DFT results

HSE06@PBE predicts that ZnSiO3 [Ibam] (-1.2% uniaxial strain along [001]) has a computed smallest direct gap of 5.484 eV.
GGA-PBEsol gives L12 Cu3Al a bulk modulus of 153 GPa.
GGA-PBE predicts that In2PAs [#160] (+2.4% biaxial strain in the (11-20) plane) has a volume of 29 Å³ per atom.
GGA-PBEsol predicts that CoRhNi2Cu2 [#25] has a magnetic moment of 0.6 μB per atom.
rev-vdW-DF2 gives Mo4SSe7 [Pm] (+2.4% uniaxial strain along [100], other dimensions held) a hole mass (harmonic mean over directions) of 0.901 m_e, an energy relative to the unstrained cell of 6.168 meV/atom and a uniaxial stress, positive in tension of 3.865 GPa.
LDA gives CdZnS2 [Cm] (+1% uniaxial strain along [001]) an electron effective mass of 0.15 electron masses.
PBE+D3(BJ) gives Ca2SnSb [Amm2] (remark: doubtful: it includes the strain energy of another functional's geometry) a formation energy of -0.8 eV per atom.
PET-OMAD-S (machine-learned potential) gives C15 Au2Bi (at 1.5 GPa) a volume of 21 Å³ per atom. When Au2Bi (Fd-3m) at ambient pressure is measured, the volume is 20.87 Å³/atom (diffraction).
PBE+D3(BJ) gives Tl2Ge2Br3I3 [#8] (remark: doubtful: it includes the strain energy of another functional's geometry) a formation energy of -0.8 eV per atom.
RPBE+SOC gives a two-dimensional (2D) nanosheet of Hf3ZrSe8 an electron affinity of 4.9 eV.
GGA-PBEsol predicts that CsCl-type lithium fluoride has an energy relative to the rocksalt structure of 282.6 meV/atom.
LDA gives Ti2Ag [I4/mmm] (+3% uniaxial strain along [110]) a density of states within about 0.2 eV of the Fermi level of 0.663 states/eV per atom, a mean Fermi velocity of 3.493 10⁵ m/s, an energy relative to the unstrained cell of 3.034 meV/atom and a uniaxial stress, positive in tension of 2.171 GPa.
MACE-MPA-0 (machine-learned potential) gives ScHf2Nb [Pmm2] (+1.5% biaxial strain in the (001) plane, other dimensions held) an energy relative to the unstrained cell of 7.483 meV/atom and a mean in-plane stress, positive in tension of 3.569 GPa.
GGA-PBEsol predicts that 2H-silver cobalt oxide (+2.25% biaxial strain in the (0001) plane) has a strain normal to the (0001) plane of -1.384 %.
HSE06@PBE predicts that CdMgS2 [#160] (+1% biaxial strain in the (0001) plane) has a computed smallest direct gap of 2.740 eV.
r²SCAN predicts that C54 RuAl2 (+2% uniaxial strain along [100]) (remark: without LO-TO splitting) has a highest zone-center phonon of 468 cm⁻¹.
HSE gives rhombohedral LaGaO3 [R-3c] (on the lattice of GdGaO3) a computed band gap of 5.5 eV. In the lab, unstrained LaGaO3 (Pnma) shows a band gap of 4.4 eV.
SevenNet-0 (machine-learned potential) gives InGaScAlS6 [Cm] a bulk modulus of 58 GPa.
WC predicts that GeC2O6 [#21] has a formation energy of -0.9 eV per atom.
PBE+D3(BJ) predicts that WTiSe4 [P-6m2] has a computed band gap of 0.0 eV.
SevenNet-0 (machine-learned potential) predicts that IrCo2Al [P4/mmm] (remark: doubtful: it relaxed to a cell whose proportions differ from the given one's by over 8%) has a formation energy of -0.2 eV per atom.
PET-MAD-S 1.6 (machine-learned potential) predicts that MgSnN2 (magnesium tin nitride) [#160] (+3% biaxial strain in the (11-20) plane) (remark: without LO-TO splitting) has a highest zone-center phonon of 667 cm⁻¹.
r²SCAN predicts that Ti3VSi2Ge2 [#47] (at 12 GPa) has a density of states within about 0.2 eV of the Fermi level of 0.552 states/eV per atom.
GGA-PBEsol predicts that PbTiO3 (PTO) [#221] (on the lattice of PbZrO3) has a bulk modulus of 86 GPa. In experiments on unstrained PbTiO3 (P4mm), the bulk modulus is 81.56 GPa.
MACE-MPA-0 (machine-learned potential) gives Sr2ZrSnO6 [#87] (-0.8% uniaxial strain along [001]) a volume of 14 Å³ per atom.
GGA-PBE predicts that low cristobalite (silicon dioxide) (at 6 GPa) has a hole mass (harmonic mean over directions) of 1.786 m_e.
PET-OMat-S (machine-learned potential) gives ZrTiNi2Si4 [#6] a formation energy of -0.6 eV per atom.
GGA-PBE gives LiNiO2 (lithium nickelate) [#123] a volume of 8 Å³ per atom.
GGA-PBE gives NaBi3 [#221] (remark: doubtful) a mean Fermi velocity of 8.389 10⁵ m/s.
LDA gives Ni3AlC [#221] (remark: doubtful: it includes the strain energy of another functional's geometry) a formation energy of -0.2 eV per atom.
GGA-PBEsol predicts that Ga3AsP2 [#44] has a computed smallest direct gap of 1.271 eV.
GGA-PBEsol gives PtPdNi2Ge4 [#6] (-0.75% uniaxial strain along [010]) a longest distance from Pt to its first shell of neighbours of 2.933 Å and a mean transverse strain of 0.294 %.